First-principles data

rhombohedral caesium hexafluorobromate (R3̄m) by HSEsol → calculated widest gap near the Fermi level 4.975 eV, calculated gap between filled and empty levels 4.975 eV
monoclinic AgH₃NBr (P2₁/m) by DFT (LDA) → calculated widest gap near the Fermi level 2.254 eV, calculated gap between filled and empty levels 2.254 eV
tetragonal lead diselenide (I4/mcm), substitutional S impurity at the Se site, on 1 of 16 sublattice sites by HISS → calculated widest gap near the Fermi level 0.459 eV, calculated gap between filled and empty levels 0.459 eV
cubic silver tetracyanoborate (P4̄3m), substitutional Cr impurity at the Ag site, on 1 of 4 sublattice sites by DFT-PBEsol → calculated widest gap near the Fermi level 1.431 eV, calculated gap between filled and empty levels 1.431 eV
monoclinic Rb₄AuI₂Cl (P2/m), neutral I on the Cl site, 32 atoms per supercell by GW (G0W0 from PBEsol) → calculated widest gap near the Fermi level 5.386 eV, calculated gap between filled and empty levels 5.386 eV
wurtzite gallium(III) phosphide, substitutional Te impurity at the Ga site, on 1 of 18 sublattice sites by r2SCAN+D3(BJ) (remark: doubtful: the moment doesn't fit the electron count, so bands are partly filled on this k-mesh) → calculated widest gap near the Fermi level 0.237 eV, calculated gap between filled and empty levels 0.000 eV [observed: GaP (P63mc): band gap = 2.19 eV (nanostructure, film, 10 K, photoluminescence excitation)]
orthorhombic InAlPAs (I2₁2₁2₁), neutral vacancy on the P sublattice, 32 atoms per supercell by B3LYP (remark: doubtful) → calculated widest gap near the Fermi level 0.841 eV, net spin moment of the cell 0.500 μB, largest spin moment on one atom 0.041 μB
rhombohedral Ga₆AsSb₅ (R3) by HSEsol → calculated widest gap near the Fermi level 0.426 eV, calculated gap between filled and empty levels 0.426 eV
monoclinic MgZrSi₂O₇ (C2), neutral vacancy on the O sublattice (site 2 of 4), 33 atoms per supercell by DFT-HSE06 → calculated widest gap near the Fermi level 3.573 eV, calculated gap between filled and empty levels 3.573 eV
perovskite calcium titanium oxide (Pnma) by DFT-HSE06 → calculated widest gap near the Fermi level 3.952 eV, calculated gap between filled and empty levels 3.952 eV [observed: band gap = 3.24 eV (powder, diffuse reflectance)]
InGa4P2As3 (I-4m2), Pb substituting for Ga (next to 4 As), 1 in 20 by BEEF-vdW → calculated widest gap near the Fermi level 0.414 eV, calculated gap between filled and empty levels 0.000 eV
triclinic Ga₂B₂P₃Sb (P1) by PBEsol+D3(BJ) → calculated widest gap near the Fermi level 0.499 eV, calculated gap between filled and empty levels 0.499 eV
tetragonal Mg₂Cd₃HgTe₆ (P4̄m2), neutral vacancy on the Te sublattice (site 2 of 3), 24 atoms per supercell by r2SCAN+rVV10 → calculated widest gap near the Fermi level 1.198 eV, calculated gap between filled and empty levels 1.198 eV
rhombohedral Y₂MnSnO₆ (R3), substitutional Bi impurity at the Y site (site 2 of 2), on 1 of 8 sublattice sites by DFT-HSE06 → calculated widest gap near the Fermi level 3.318 eV, calculated gap between filled and empty levels 3.318 eV, net spin moment of the cell 20 μB, largest spin moment on one atom 4.563 μB
monoclinic ZrTiS₄ (C2/m), substitutional As impurity at the S site (next to 2 Ti and 1 Zr), on 1 of 24 sublattice sites by HSE06+D3(BJ) → calculated widest gap near the Fermi level 0.453 eV, calculated gap between filled and empty levels 0.000 eV
monoclinic K₂P₂O₅F₂ (C2/c), neutral vacancy on the K sublattice, 44 atoms per supercell by HSE12 → calculated widest gap near the Fermi level 7.156 eV, calculated gap between filled and empty levels 0.150 eV, net spin moment of the cell 1 μB, largest spin moment on one atom 0.227 μB
In6P5As (Pm), Sn substituting for As, 1 in 4 by DFT-HSE06 → calculated widest gap near the Fermi level 0.710 eV, calculated gap between filled and empty levels 0.000 eV
rhombohedral Cu₃NbSe₃Te (R3m), neutral vacancy on the Se sublattice, 32 atoms per supercell by DFT-r2SCAN → calculated widest gap near the Fermi level 1.125 eV, calculated gap between filled and empty levels 1.125 eV
double perovskite La₂FeCoO₆ (R3̄) by r2SCAN+rVV10 → calculated widest gap near the Fermi level 1.240 eV, calculated gap between filled and empty levels 1.240 eV
monoclinic BaH₂Sn₂O₄ (P2₁/m), substitutional Cs impurity at the Ba site, on 1 of 4 sublattice sites by DFT-HSE06 → calculated widest gap near the Fermi level 2.502 eV, calculated gap between filled and empty levels 0.000 eV
orthorhombic magnesium germanium nitride (Pna2₁) by DFT-HSE06 → calculated widest gap near the Fermi level 4.176 eV, calculated gap between filled and empty levels 4.176 eV [observed: MgGeN2 (Pna21): band gap = 4.28 eV (film, optical transmittance)]
monoclinic Sn₃GeSi₆ (Cm), substitutional Pb impurity at the Sn site (site 1 of 3), on 1 of 9 sublattice sites by GW (G0W0 from r2SCAN) → calculated widest gap near the Fermi level 0.564 eV, calculated gap between filled and empty levels 0.564 eV
Rh2O3(II)-type aluminium oxide by TM → calculated widest gap near the Fermi level 5.848 eV, calculated gap between filled and empty levels 5.848 eV [observed: Al2O3 (phase not stated): band gap = 8.8 eV (direct)]
Sc4Al3N7 (C2/m) by MS-B86bl → calculated widest gap near the Fermi level 0.938 eV, calculated gap between filled and empty levels 0.938 eV